First-principles data

Task: estimate the HSE06 result for a (010)-oriented surface of Cs4IrO4 (C2/m) (film thickness 10.0 Å) (remark: doubtful).
Answer: magnetization M 0.1 Bohr magnetons per atom

Q: What does PET-OMat-S (machine-learned potential) give for BCo6Ti2 (Fm-3m)?
A: The B0 is 204 GPa.

Task: estimate the HSE06 result for Br4K2Te (I4/mmm).
Answer: cell volume per atom 38 A^3/atom

Q: What does TM give for Ba3Sr3Sn2PbGe3 (C2) (remark: doubtful: it includes the strain energy of another functional's geometry)?
A: The ΔEf is -0.7 eV/atom.

Task: estimate the PBEsol result for a bismuth-for-cadmium substitution in wurtzite-stannite CdCu2GeS4 (sublattice concentration 1/4).
Answer: substitution energy E_sub 2.0 eV

Task: estimate the PBEsol result for a (110)-oriented slab of AlCo2Ga (film thickness ~8 Å).
Answer: lattice parameter along the a axis 4.002 Å, unit cell dimension b 5.660 Å, mean NN distance 2.413 Å and thickness between the outermost atoms 6.323 Å

Task: estimate the HSE12s result for a titanium-for-vanadium substitution in MnMoV2 (Fm-3m) (doped with 25% titanium).
Answer: density of states within about 0.4 eV of the Fermi energy 0.763 states/eV per atom

Q: What does SOGGA give for Fe8Mn (I4/mmm)?
A: The calculated band gap Eg is 0.0 eV.

Task: estimate the HSE06 result for a tantalum-for-nickel substitution (site 1 of 2) in α-MoNiO4 (C2/m) (sublattice concentration 1/4).
Answer: calculated largest gap near EF 1.074 eV, calculated E_LUMO − E_HOMO 0.873 eV, net μ_spin per cell 7 Bohr magnetons and highest spin magnetic moment among all atomic sites 1.732 Bohr magnetons
As measured, undoped MoNiO4 (C2/m) has an optical gap of 2.81 eV (powder, UV-Vis diffuse reflectance).

Q: What does r²SCAN give for a neutral hafnium-site vacancy (site 2 of 3) in Hf3Se7TeZr (P3m1) (36-atom supercell, elemental reference states) (remark: doubtful: it includes the strain energy of another functional's geometry)?
A: The defect formation enthalpy ΔHf is 8.1 eV.

Task: estimate the MACE-MPA-0 (machine-learned potential) result for a neutral Hf interstitial in Hf5Sb3 (Fmmm) (32-atom cell, Hf-rich).
Answer: defect formation enthalpy ΔHf 3.8 eV

Task: estimate the HSE06 result for a neutral titanium-site vacancy (6-fold site) in Te3Ti2 (R-3) (periodic cell with 30 atoms).
Answer: density of states within about 0.4 eV of the Fermi energy 0.407 states/eV per atom

Task: estimate the MACE-MPA-0 (machine-learned potential) result for Mg3Tb (Fm-3m).
Answer: cell volume per atom 24 A^3/atom
In experiments on Mg3Tb (Fm-3m), the volume is 24.27 Å³/atom (diffraction).

Q: What does r²SCAN give for a (111)-oriented slab of NbW (thickness ~7 Å, Ta replacing the outermost Nb atoms)?
A: The density of states within about 0.2 eV of the Fermi energy is 1.178 states/eV per atom.

Q: What does HSE06 give for NiTi2 (Fd-3m)?
A: The ΔEf is -0.3 eV/atom.
In the lab, NiTi2 (Fd-3m) shows a formation enthalpy of -20 kcal/mol (298 K).

Q: What does HSE06+D3(BJ) give for a free-standing 2D crystal of Se2Ta (Cmce) (1-layer-thick film) (remark: doubtful: it includes the strain energy of another functional's geometry)?
A: The ΔEf is -0.7 eV/atom.